formula; space group; system; functional; remark; result; lab value
Ca2PtO4; Cmmm, #65; N at the O position (N_{O}) (4-fold site), 1 out of 16; r2SCAN+D3(BJ); -; "total spin moment per cell 1 Bohr magnetons; maximum site-projected spin moment 0.548 Bohr magnetons"; -
(001)-oriented Mg2IrZn2 surface; C2/c, #15; film 9.9 angstroms in thickness; r2SCAN+D3(BJ); -; N(E) within ~0.2 eV of EF 0.311 states/eV per atom; -
ScIn3Cr2O12; Amm2, #38; -; LAK; -; average electron effective mass 1.47 m₀; -
In4Ga2N5As; P1, #1; neutral Ga self-interstitial (Ga_{i}), relative to the pure elements, supercell of 24 atoms; rev-vdW-DF2; doubtful: it includes the strain energy of another functional's geometry; formation energy E_f 3.07 eV; -
(010)-oriented Si2C surface; P2/m, #10; film 7.7 angstroms in thickness; r²SCAN; -; "mean nearest-neighbour (NN) spacing 1.861 Å; film thickness t from the outermost nuclear positions 5.873 Å; shortest interatomic distance 1.392 Å"; -
Sc2Ti2BiSb; I4mm, #107; neutral Sc-on-Bi antisite defect (Sc_{Bi}), cell size N_atoms = 30; r²SCAN; -; "average nearest-neighbor outward relaxation at the defect site -0.012 Å; maximum host-atom displacement Δr_max 0.058 Å"; -
(100)-oriented Ti2In5 surface; P4/mbm, #127; film 14.9 angstroms in thickness; HSEsol; -; calculated band gap 0.00 eV; bulk Ti2In5 (P4/mbm): band gap 0 eV (metallic, no gap)
(001)-oriented SrLaCo surface; Cmcm, #63; film 5.9 angstroms in thickness; HSE06; doubtful: it includes the strain energy of another functional's geometry; γ_surf 0.42 J/m²; -
HfWNiSi3; Pm, #6; -; LDA; -; N(E) within ~0.4 eV of EF 0.445 states/eV per atom; -
(110)-oriented rock-salt BaPo surface; -; film 5.0 angstroms in thickness; PBEsol; -; γ_surf 0.44 J/m²; -
CsInBr3; P-1, #2; I at the Br position (I_{Br}) (site 1 of 3), 1 out of 18; r²SCAN; -; "calculated maximum gap around the Fermi energy 3.069 eV; calculated energy gap between occupied and unoccupied states 3.069 eV"; -
CaSn2Br6; C2/m, #12; Ag at the Sn position (Ag_{Sn}), 1 out of 6; vdW-DF3-opt2; doubtful: it includes the strain energy of another functional's geometry; substitutional energy 1.79 eV; -
(100)-oriented SrZnSb2 surface; I4/mmm, #139; film 6.5 angstroms in thickness; HISS; doubtful: the k-mesh, or the interpolation on it, may be too coarse; E_vac − EF 4.27 eV; -
Y2PtZn3; Pmm2, #25; neutral Zn monovacancy (V_{Zn}) (next to 1 Pt and 2 Zn), relative to the pure elements, supercell of 24 atoms; r²SCAN; -; formation energy E_f 1.57 eV; -
Pt2Se3Te; Pm, #6; neutral Se monovacancy (V_{Se}) (site 3 of 3), cell size N_atoms = 24; r2SCAN+D3(BJ); -; N(E) within ~0.4 eV of EF 0.324 states/eV per atom; -
HfPt2S3Se3; -; Te substituting for S (site 2 of 3) in a sheet, 1 in 9; r2SCAN+rVV10; -; ionization potential (IP) 5.63 eV; -
(100)-oriented Fe2Ir5Ni2 surface; C2/m, #12; film 10.5 angstroms in thickness; r²SCAN; not the ground state; "mean nearest-neighbour (NN) spacing 2.562 Å; film thickness t from the outermost nuclear positions 9.690 Å; shortest interatomic distance 2.524 Å"; -
Ti2Pt2S3Se5; Pm, #6; -; PBEsol+DMFT; -; "maximum long-time d-shell magnetic moment in the paramagnetic phase 0.079 Bohr magnetons; maximum equal-time d-shell moment 1.467 Bohr magnetons"; -
MnPdNiGa; I-4m2; (100) surface, 5.7 Å film; PBEsol+DMFT; -; calculated band gap 0.00 eV; -
Sc5IrNi4; P4/mmm, #123; -; r2SCAN+rVV10; -; formation energy per atom -0.61 eV per atom; -
IrNi3B2; -; (100) film, about 11 Å thick ({111} on the underlying cubic axes), with Rh for the outermost Ir; EV93; -; E_vac − EF 4.27 eV; -
Sc5Te2; Cmcm, #63; neutral Te monovacancy (V_{Te}) (site 1 of 2), cell size N_atoms = 28; LDA; -; N(E) within ~0.4 eV of EF 1.120 states/eV per atom; -
(110)-oriented NbNi2Al surface; P4/mmm, #123; film 9.8 angstroms in thickness; r²SCAN; -; N(E) within ~0.2 eV of EF 0.640 states/eV per atom; -
LiRaFeF6; P312, #149; -; r2SCAN+rVV10; -; maximum site-projected spin moment 4.262 Bohr magnetons; -